Calculated properties

Crystal	Symmetry	Case	lab value	Functional	Remark	Result
ZrSi2C3	Pmm2	-	-	r2SCAN	-	volume per atom 12 Å3/atom
Cd1 Gd1 Ge2 Pt1	F222	-	-	PBEsol	-	volume per atom 19 Å3/atom
TiTaGe	Pmmn	-	-	PBEsol	without LO-TO splitting	top zone-centre optical mode 269 1/cm
N1 Ti4	Cmmm	-	-	PET-OMat-S (machine-learned potential)	without LO-TO splitting	top zone-centre optical mode 583 1/cm
Al2 B1	P-3m1	-	-	HSE06	-	formation energy per atom 0.0 eV/atom
I6 In1 Na1 Sr2	R3	-	-	PBEsol	-	harmonic mean of the directional hole effective masses 4.770 m₀; G_Hill 3.99 GPa; aggregate Young's modulus Y (VRH) 11.02 GPa; elastic stiffness coefficient c11 20.45 GPa; elastic stiffness coefficient c12 13.67 GPa; elastic stiffness coefficient c13 13.57 GPa
Mg1 Sb2 Sr2	Cmc21	-	-	HSE06	-	unit-cell parameter a 4.769 Å; unit-cell edge length b 17.85 Å; unit-cell parameter c 8.032 Å; calculated density 4.303 g/cm^3; mean nearest-neighbour (NN) spacing 3.050 Å; shortest Sb nearest-neighbour distance 2.837 Å
epsilon-Cu3Sn	Pmmn	-	Cu3Sn (phase not stated): band gap = 0 eV (a metal, no gap)	BEEF-vdW	-	calculated energy band gap 0.0 eV
Hg1 Pb1 S3 Te2 Zn3	Cm	-	-	MACE-MPA-0+D3(BJ) (machine-learned potential)	-	volume per atom 26 Å3/atom
Al1 Ga1 Pt5	P4/mmm	-	-	LDA	-	formation energy per atom -0.5 eV/atom
B1 Ga1 N1 P1	P3m1	-	-	AM05	doubtful: it includes the strain energy of another functional's geometry	formation energy per atom -0.1 eV/atom
AgLiZnTe2	P3m1	-	-	RPA@r2SCAN	-	formation energy per atom -0.5 eV/atom
wurtzite CdTe	-	-	CdTe (F-43m): volume = 34.01 Å³/atom (diffraction)	PBEsol	-	volume per atom 34 Å3/atom
Tl6WO12	R-3	-	-	HSE06	-	calculated direct gap Eg,dir 1.463 eV
KInCl3	R3	+1% biaxial strain in the (0001) plane, other dimensions held	-	PBEsol	-	frequency of the lowest Γ-point optical mode (negative values denote imaginary frequencies) 52.29 1/cm; one-third of the trace of the high-frequency dielectric tensor 3.449; zero-frequency electronic refractive index (directional average) 1.857
Ba1 Sn2 Sr1 Te4	P2/m	-	-	mBEEF	-	formation energy per atom -1.0 eV/atom
Cd1 Pb3 S4	R-3m	-	-	BEEF-vdW	-	effective mass of electrons 0.20 m₀
Mg3 Y1	I4/mmm	-	-	HSE06	-	volume per atom 25 Å3/atom
Pt1 Sr1 Ti1	P4/nmm	on the lattice of SrHfPt	-	r2SCAN	-	electronic DOS in a window of about ±0.2 eV centered on the Fermi energy 1.032 states/eV per atom; ħω_p (directional average) 3.293 eV; in-plane Drude plasma frequency 3.909 eV; c-axis Drude plasma frequency 1.408 eV; direction-averaged resistivity scaling figure of merit (ρ0λ) 16.86 10⁻¹⁶ Ω m²; ab-plane ρ × λ 11.81 10⁻¹⁶ Ω m²
ZrNbAs2	P63mc	-	-	PBEsol+SOC	-	electronic DOS in a window of about ±0.2 eV centered on the Fermi energy 0.542 states/eV per atom
As1 Bi1 P1 Sb1 Ti4	P2/m	-1.5% biaxial strain in the (001) plane	-	HISS+SOC	-	calculated energy band gap 0.0 eV
Pb4 S1 Sn1 Te4	R3m	-	-	HSE06	-	effective mass of electrons 0.14 m₀
InGaO3 II	-	-	-	r2SCAN	doubtful: the differences between the cells may be largely numerical noise or rounding	total (electronic + ionic) dielectric constant 12
Au1 Cs1 Se3	C2/c	+1.2% shear strain between [001] and [010]	-	DD-r2SCANH	-	calculated direct gap Eg,dir 2.000 eV